Task: estimate the DFT (PBE) result for Mo₃Nb in Pm3̄n.
Answer: computed bandgap 0.0 eV

Task: estimate the DFT (PBEsol) result for Cu₂AgN in P4/mmm.
Answer: incompressibility 115 GPa

Task: estimate the HSE06 hybrid DFT result for NiPdCs₄Sb₄ in C2/m (using the Cs₄PdNiAs₄ cell parameters) (remark: doubtful: the step to a band edge, which was taken from another method's bands, may not hold here).
Answer: computed E_g^dir 0.937 eV

Q: What does DFT (PBEsol) give for Nb3WMo3 in R3m?
A: The mean density of states in a window of roughly ±0.2 eV centred on E_F is 0.840 states/eV per atom.

Task: estimate the DFT (PBEsol) result for Ge3Si3N8 in C2 (+3% biaxial strain in the (001) plane).
Answer: volume 11 Å³ per atom

Task: estimate the PBE+U result for NiTeO₄ in P2₁/c.
Answer: ΔH_f -1.4 eV per atom

Q: What does DFT (PBE) give for TiZrCa₂O₆ in I4/m (remark: without LO-TO splitting)?
A: The top zone-centre optical mode is 799 cm⁻¹.

When SiO2 (P3221) is measured, the band gap is 9.0 eV (quartz, approximate).
Task: estimate the HSEsol result for α-quartz silicon dioxide in P3₂21.
Answer: computed bandgap 7.6 eV

Q: What does DFT (PBE) give for InGaN2 in P3m1 (+1.5% biaxial strain in the (11-20) plane)?
A: The elastic strain energy is 5.134 meV per atom and the mean in-plane stress σ_∥ (positive = tensile) is 4.024 GPa.

Task: estimate the DFT (PBE) result for Ru₃LaSi₂ in P6/mmm (biaxial ε_∥ = +2%, (101̄0) plane).
Answer: mean density of states in a window of roughly ±0.2 eV centred on E_F 0.971 states/eV per atom

Q: What does HSEsol give for a sheet of HfS2 (+2% uniaxial strain along a shortest lattice vector)?
A: The electron affinity χ is 4.9 eV.

Q: What does r2SCAN meta-GGA give for Ga₃As₂Sb in P3m1?
A: The volume is 25 Å³ per atom.

Task: estimate the DFT-LDA result for IrCu2Al3 in Fmm2 (at 3 GPa).
Answer: mean density of states in a window of roughly ±0.2 eV centred on E_F 0.324 states/eV per atom

Q: What does PET-OMAD-S (machine-learned potential) give for RhMo in R3̄m (biaxial ε_∥ = -1%, (0001) plane) (remark: without LO-TO splitting)?
A: The top zone-centre optical mode is 188 cm⁻¹.

Task: estimate the PBE+D3(BJ) result for Pt3Se4S2 in R3.
Answer: volume 19 Å³ per atom

Task: estimate the DFT (PBE) result for rutile WO2 in P42/mnm.
Answer: mean density of states in a window of roughly ±0.2 eV centred on E_F 0.298 states/eV per atom

Task: estimate the PET-MAD-S 1.6 (machine-learned potential) result for AlCuNBr in I2₁2₁2₁.
Answer: ΔH_f -0.7 eV per atom

Task: estimate the DFT (PBEsol) result for AlAgPtCo in F4̄3m (using the RuPtAgAl cell parameters).
Answer: mean density of states in a window of roughly ±0.2 eV centred on E_F 0.966 states/eV per atom, ⟨v_F⟩ 3.263 10⁵ m/s, spin polarisation of the electronic states near the Fermi level -53.51 % and maximum site-projected spin moment 1.115 Bohr magnetons

Experiment gives CdTe (P63mc) a band gap of 1.47 eV (film, UV-Vis absorption).
Task: estimate the HSE06@PBE result for wurtzite cadmium telluride in P6₃mc (biaxial ε_∥ = +1%, (0001) plane).
Answer: computed E_g^dir 1.257 eV

Task: estimate the PET-OMat-S (machine-learned potential) result for MnPd₂Co₂ in R3m.
Answer: volume 13 Å³ per atom

Task: estimate the GFN1-xTB (tight binding) result for SbB3N4 in Pmm2.
Answer: softest optical mode frequency at q = 0 (negative if unstable) -127.4 cm⁻¹

Task: estimate the rev-vdW-DF2 result for FeNbSe4 in P-6m2.
Answer: ΔH_f -0.6 eV per atom

In the lab, SrSnO3 (Pnma) shows a volume of 13.07 Å³/atom (diffraction).
Q: What does MACE-MPA-0 (machine-learned potential) give for strontium stannate in P6₃/mmc?
A: The volume is 16 Å³ per atom.

When Ti0.5Si0.5O2 (alloy) is measured, the static permittivity is 23 (sol-gel film calcined at 600 C, 0.5 kHz to 13 MHz, approximate).
Q: What does DFT (PBE) give for titanium orthosilicate in Cmmm (ε_[100] = -0.75%, uniaxial) (remark: doubtful)?
A: The ε_s is 125.